At the HSE06@PBE level, SrGa2HfO6 [Imm2] shows a computed Eg^dir of 4.720 eV.
According to LDA, monoclinic Al2GaInP4 [Cm, No. 8] ((001) plane strained biaxially by -3%) has a conduction-band effective mass of 0.33 mₑ.
According to r²SCAN, Ti2Ag [I4/mmm] (on the lattice of Zr2Ag) has a mean Fermi velocity ⟨vF⟩ of 3.354 10⁵ m/s.
At the GFN1-xTB (tight binding) level, B7N2P3As2 [Imm2] shows an elastic Debye temperature θD of 889.5 K.
At the LDA level, AlB3N4 [Imm2] (at 4.5 GPa) (remark: doubtful) shows a conduction-band effective mass of 1.68 mₑ.
At the PBEsol+D3(BJ) level, CuPt-ordered InP0.5As0.5 shows a volume per atom of 25.9 Å^3/atom.
At the PBEsol level, rhombohedral ordered Sc0.5Al0.5N [R3m, No. 160] ((10-10) plane strained biaxially by -0.75%) (remark: doubtful) shows a hole effective mass (harmonic mean over directions) of 2.125 mₑ.
At the SevenNet-l3i5 (machine-learned potential) level, Zn3Ge3P4F4 [Imm2] shows an E_form of -0.79 eV/atom.
At the PBE level, BaZn2B2 [I4/mmm] shows a stiffness matrix element C33 of 93.14 GPa, a stiffness matrix element C44 of 43.56 GPa, an intraband plasma frequency ωp (isotropic average) of 4.834 eV, a bare in-plane plasma frequency ωp,ab of 5.475 eV, a free-carrier plasma energy in the c direction of 3.188 eV and a mean ρ0 × λ over crystal directions of 13.58 10⁻¹⁶ Ω m².
According to PBEsol, α-WO3 [P4/nmm, No. 129] ((001) plane strained biaxially by -3%) (remark: doubtful) has a conduction-band effective mass of 0.25 mₑ. In the lab, unstrained WO3 (P21/c) shows an electron mass of 0.9 m_e (298 K, approximate value).
According to MACE-MPA-0 (machine-learned potential), CdNiO2 [Fd-3m] (remark: without LO-TO splitting) has an ω_max(Γ) of 497 1/cm.
According to PBEsol, orthorhombic PbH2 [Pnma, No. 62] has an E_form of 0.36 eV/atom.
At the PBE level, orthorhombic GaCuPCl [I2_12_12_1, No. 24] (-1.5% biaxial (001) strain at constant perpendicular cell length) shows a hole effective mass (harmonic mean over directions) of 0.645 mₑ, an E(ε) − E(0) of 2.559 meV per atom and a half-trace of the in-plane stress tensor (compression negative) of -1.171 GPa.
At the PBE level, rhombohedral SbGaNAs [R3m, No. 160] shows a DOS near EF (about ±0.2 eV) of 0.389 states/eV per atom and a mean Fermi velocity ⟨vF⟩ of 5.424 10⁵ m/s.
According to PET-OMAD-S (machine-learned potential), ε-FeSi (external pressure of 8 GPa) (remark: without LO-TO splitting) has an ω_max(Γ) of 492 1/cm. In experiments on FeSi (cubic B20, P213) at ambient pressure, the highest zone-centre phonon is 436 cm⁻¹ (Raman scattering).
At the MACE-MPA-0 (machine-learned potential) level, hexagonal AlW6SiC4 [P-6m2, No. 187] (uniaxial strain ∥ [1-100]: -1%) shows an E(ε) − E(0) of 0.919 meV per atom and a uniaxial stress (+ tensile, − compressive) of -2.481 GPa.